Simulation summary

According to DFT-HSE06, Ga2Pt2Ca (I4/mmm) has a calculated band gap of 0.00 eV.
At the DFT-HSE06 level, the (100) surface of SnAg2BeS4 (I-4) (8.4 Å film) shows a calculated band gap of 2.35 eV.
At the PBEsol+DMFT level, the (001) surface of Ca4Rh2Zn3 (C2/m) (13.1 Å film) shows a calculated band gap of 0.00 eV.
According to HSEsol, PtIr5 (Cmmm) has a calculated band gap of 0.00 eV.
At the DFT-r2SCAN level, Ag3Rb2CsP2 (R-3m) shows a calculated band gap of 1.65 eV.
At the DFT-HSE06 level, the (101) surface of cadmium monoxide (I4/m) (10.4 Å film) shows a calculated band gap of 2.08 eV. In the lab, bulk CdO (Fm-3m) shows a band gap of 0.8 eV.
According to WC, the (110) surface of AlPtRhMn (F-43m) (6.4 Å film) has a calculated band gap of 0.00 eV.
According to DFT (LDA), the (100) surface of Nb2S (P4/nmm) (6.7 Å film) has a calculated band gap of 0.00 eV.
At the WC level, the (001) surface of GaKH2 (Cmcm) (18.0 Å film) (remark: doubtful: the gap is so narrow that the bands may be crossed or inverted) shows a calculated band gap of 0.06 eV.
At the DSH level, SnCdSCl2 (Cmcm) shows a calculated band gap of 3.68 eV. When SnCdSCl2 (orthorhombic) is measured, the band gap is 2.87 eV.
According to PBEsol+DMFT, the (100) surface of LaRh2Si2 (I4/mmm) (6.1 Å film) has a calculated band gap of 0.00 eV.
At the DFT-HSE06 level, the (010) surface of In5TaTi6 (Cmmm) (6.6 Å film) shows a calculated band gap of 0.00 eV.
At the DFT-HSE06 level, Rh5CoAl4 (P4/mmm) shows a calculated band gap of 0.00 eV.
According to DFT-HSE06, the (110) surface of Ga4Rh (P-42_1c) (10.5 Å film) has a calculated band gap of 0.00 eV.
According to TASK, Al2Zn2Ce (I4/mmm) has a calculated band gap of 0.00 eV.
According to DFT-HSE06, the (110) surface of NiCo2B (I-4) (11.8 Å film) has a calculated band gap of 0.00 eV.
According to HISS, PtTiS3Se (Cm) has a calculated band gap of 1.31 eV.
At the DFT-HSE06 level, CdBa2P2 (Ibam) shows a calculated band gap of 1.41 eV.
At the HSE03 level, the (010) surface of Pb3SnS4 (C2/m) (6.2 Å film) shows a calculated band gap of 0.00 eV.
According to DFT-PBEsol, the (100) surface of SnAg (I4/m) (5.3 Å film) has a calculated band gap of 0.00 eV.
According to DFT (LDA), Y6TaNbO14 (C2) has a calculated band gap of 3.04 eV.
According to HSEsol, the (100) surface of copper germanium selenide (Cmc2_1) (5.8 Å film) has a calculated band gap of 1.66 eV. Experiment gives bulk Cu2GeSe3 (Imm2) a band gap of 0.8 eV (thermal gap).
According to DFT-PBEsol, LaRhSiN (P4/nmm) has a calculated band gap of 0.00 eV.
According to DFT-HSE06, the (110) surface of PtIr4V5 (P4/mmm) (7.7 Å film) has a calculated band gap of 0.00 eV.